Calculated properties

Formula; Symmetry; System; Functional; Remark; V/N [A^3/atom]; observed
hexagonal HCdOBr; #186; -; LDA; -; 15.4; -
cubic Na3As; #225; -; PBE+D3; -; 21.8; Na3As (P63/mmc): volume 25.17 Å³/atom (diffraction)
tetragonal NaSr2Ta3O10; #123; -; PBE; -; 14.9; -
orthorhombic Sc2AlN3; #71; -; PBEsol; -; 10.3; -
Na2CO3; C2/m; +1% uniaxial strain along [001]; PBE+D3; -; 11.6; unstrained Na2CO3 (C2/m): volume 11.52 Å³/atom (diffraction)
hexagonal ordered In0.5Ga0.5S; #187; -; LDA; -; 22.8; -
Ruddlesden–Popper Sr3Ti2O7; -; -; MACE-MPA-0 (machine-learned potential); -; 13.3; volume 12.92 Å³/atom (diffraction)
15R-ZnS; -; at 9 GPa; Stillinger-Weber (force field); -; 18.5; ZnS (15-layer polytype, R3m) at ambient pressure: volume 19.85 Å³/atom (diffraction)
trigonal ordered Cd0.5Hg0.5S0.5Se0.5; #156; -; MACE-MPA-0 (machine-learned potential); -; 28.6; -
rhombohedral ordered In1.5Al0.5O3; #155; -; SevenNet-l3i5 (machine-learned potential); -; 12.0; -
BeZnO2; I-42d; -; PBE; -; 9.3; -
spinel FeCr2S4; Fd-3m; at 10 GPa; LAK; -; 16.9; FeCr2S4 (Fd-3m) at ambient pressure: volume 17.83 Å³/atom (diffraction)
tetragonal Sr2TaSnO6; #123; at 3 GPa; PBE; -; 14.0; -
trigonal Sn2GeSeTe2; #164; -1% (10-10) biaxial strain; LDA; -; 27.2; -
LaTiO3; R-3c; at 2 GPa; PBE; -; 12.3; LaTiO3 (Pm-3m) at ambient pressure: volume 12.05 Å³/atom (diffraction)
cubic NaLaHfSnO6; #216; -; PBE; -; 13.7; -
monoclinic RhCu2Al6; #12; -; PBE; -; 16.6; -
hexagonal close-packed Ta; -; -; PBE; -; 18.7; Ta (P-421m): volume 18.41 Å³/atom (diffraction)
hetaerolite (ZnMn2O4); -; -1.2% axial strain in the [001] direction; PBEsol; not the ground state; 10.7; unstrained ZnMn2O4 (I41/amd): volume 10.80 Å³/atom (diffraction)
orthorhombic In3NSb2; #71; at 4.5 GPa; r2SCAN+D4; -; 21.2; -
rhombohedral PbSiP2; #160; -; rVV10; -; 26.7; -
rhombohedral PdSnSb2; #160; -; LDA; -; 29.7; -
hexagonal RuTiCN; #186; -; PBEsol; -; 10.1; -
Eu2CrC4; Ibam; -; PBE+U; -; 16.1; -